Computed values

crystal; space group; case; method; remark; volume [Å³ per atom]; observed
AlB2-type MgB2; P6/mmm; -; r2SCAN; -; 9.6; volume = 9.68 Å³/atom (diffraction)
Ge2SSeTe2; P3m1, trigonal; -; LDA; -; 22.7; -
ZrNbSb; I4/mmm; -; PET-OMat-S (machine-learned potential); -; 21.4; -
CaBi2S3O; Cm; -; LDA; -; 23.8; -
Sn2SiGeO8; I-4m2, tetragonal; -; PBEsol; -; 11.1; -
TiAg2; Cmcm, orthorhombic; -; MACE-MPA-0 (machine-learned potential); not the ground state; 17.4; -
CdS; P4_2/mnm, tetragonal; -2.4% uniaxial strain along [110]; PET-MAD-S 1.6 (machine-learned potential); -; 26.3; unstrained CdS (F-43m): volume = 24.81 Å³/atom (diffraction)
AgSnGaF6; P3, trigonal; -3% biaxial strain in the (0001) plane; SevenNet-l3i5 (machine-learned potential); -; 14.6; -
InAl3P2As2; Cmm2, orthorhombic; -; PBEsol; -; 22.8; -
Hg4CdSeTe4; R3m, rhombohedral; -; PET-OMAD-S (machine-learned potential); -; 33.4; -
CoNiF2Br2; Pm; -; rVV10; -; 18.8; -
MgScB4; Pmmm, orthorhombic; 1 + 1 superlattice; r2SCAN; -; 9.8; -